With r2SCAN meta-GGA, we obtain for the (001) surface plane of monoclinic Pd$_{2}$Pt$_{3}$ (space group C2/m) (film thickness 13.1 Å) a WF of 4.82 eV. Calculations on Ti4Al2CN (space group P-3m1) with PET-OMAD-S (machine-learned potential) yield a ΔE$_{f}$ of -1.03 eV atom⁻¹. Calculations on a Ta-on-Hf substitution (Ta$_{\mathrm{Hf}}$) in trigonal HfWSTe$_{3}$ (space group P3m1) (1-in-4 replacement) with optB88-vdW yield a ΔE$_{sub}$ of 1.47 eV. Calculations on a slab model of the (110) surface of AgSe (≈10 Å thick, Se → Br substitution at the outermost Se sites) with optB88-vdW yield a mean density of states in a window of roughly ±0.2 eV centred on E$_{F}$ of 0.772 states/eV per atom. Calculations on the (010) surface plane of orthorhombic SnCd$_{2}$O$_{4}$ (film thickness 5.0 Å) with DFT-LDA yield an EA of 5.14 eV. With WC, we obtain for ZrPtSi2 (space group Pmn21) a mean density of states in a window of roughly ±0.4 eV centred on E$_{F}$ of 0.347 states/eV per atom. With r2SCAN meta-GGA, we obtain for the (110) surface of Fe2CoNi (space group Pmmm) (8.1 Å film) (remark: doubtful: it includes the strain energy of another functional's geometry) a γ$_{surf}$ of 2.31 J/m². With r2SCAN meta-GGA, we obtain for a Pd substitutional (Pd$_{\mathrm{Ag}}$) in 3C-Ag (doped with 3.7% palladium) (remark: doubtful) a mean density of states in a window of roughly ±0.4 eV centred on E$_{F}$ of 0.322 states/eV per atom. With DFT (PBEsol), we obtain for a neutral vacant Si site (Va$_{\mathrm{Si}}$) (site 7 of 8) in monoclinic Ti$_{7}$HfSi$_{8}$ (space group Pm) (pure-element reservoirs, 32-atom supercell) an E$_{f}$ of 2.91 eV. Calculations on a 2D form of PbGe$_{3}$Se$_{4}$ with r2SCAN meta-GGA yield a hole conductivity effective mass (directional harmonic mean) of 0.242 m0. With DFT (PBEsol), we obtain for the (110) surface plane of D03 GaFe$_{3}$ (space group Fm$\bar{3}$m) (film thickness 4.0 Å) a WF of 4.66 eV. Calculations on monoclinic AlGaInN$_{3}$ (space group P2$_{1}$) with HSE06@PBE yield a computed minimum direct band gap of 2.887 eV. Calculations on WMoS2Te2 (space group Cm) with PET-OMat-S+D3(BJ) (machine-learned potential) (remark: without LO-TO splitting) yield a highest Γ-point phonon frequency of 397 cm-1. Calculations on the (010) surface plane of orthorhombic Al$_{4}$TaTi (space group Amm2) (film thickness 7.7 Å) with DFT (PBE) yield a WF of 4.35 eV. With DFT-LDA, we obtain for orthorhombic MnLaSi$_{2}$ (space group Cmcm) a mean density of states in a window of roughly ±0.2 eV centred on E$_{F}$ of 0.569 states/eV per atom, a near-E$_{F}$ spin polarization of -23.39 % and a largest local spin magnetic moment μ$_{spin}$ of 1.683 μ_B. Measurements on it find an ordered moment of 2.07 μB (for Mn, 2 K, neutron powder diffraction). With WC, we obtain for tetragonal Co$_{2}$IrTa (space group P4/mmm) a mean density of states in a window of roughly ±0.4 eV centred on E$_{F}$ of 0.844 states/eV per atom. Calculations on hexagonal MoW$_{2}$NbS$_{8}$ (space group P$\bar{6}$m2) with DFT (PBE) (remark: doubtful) yield a mean density of states in a window of roughly ±0.4 eV centred on E$_{F}$ of 0.187 states/eV per atom. With PBE0@PBE, we obtain for the (100) surface plane of orthorhombic GaB$_{2}$As$_{3}$ (space group Imm2) (film thickness 7.2 Å) an EA of 3.90 eV. With DFT (PBEsol), we obtain for the (10$\bar{1}$0) surface plane of hexagonal MnHfGe (space group P$\bar{6}$2m) (film thickness 17.0 Å) a γ$_{surf}$ of 2.45 J/m². Calculations on rutile-type SiO$_{2}$ with r2SCAN meta-GGA yield a hole conductivity effective mass (directional harmonic mean) of 1.242 m0. With PBE+D2, we obtain for a Ge-on-Si substitution (Ge$_{\mathrm{Si}}$) in 3C-SiC (1-in-16 replacement) a ΔE$_{sub}$ of 1.34 eV. Calculations on the (010) surface plane of orthorhombic ZrHfO$_{4}$ (space group Cmmm) (film thickness 6.9 Å) with DFT (PBE) yield an ionisation energy of 7.43 eV. Calculations on the (001) surface plane of monoclinic Ti$_{2}$FeS$_{4}$ (space group C2/m) (film thickness 5.0 Å) with DFT (PBE) (remark: doubtful) yield a WF of 4.93 eV. With vdW-DF-cx, we obtain for a neutral Sn vacancy (site 1 of 2) in Cu2Cd3Sn3O8 (space group C2) (32-atom cell, from the pure elements) (remark: doubtful: it includes the strain energy of another functional's geometry) an E$_{f}$ of 1.27 eV.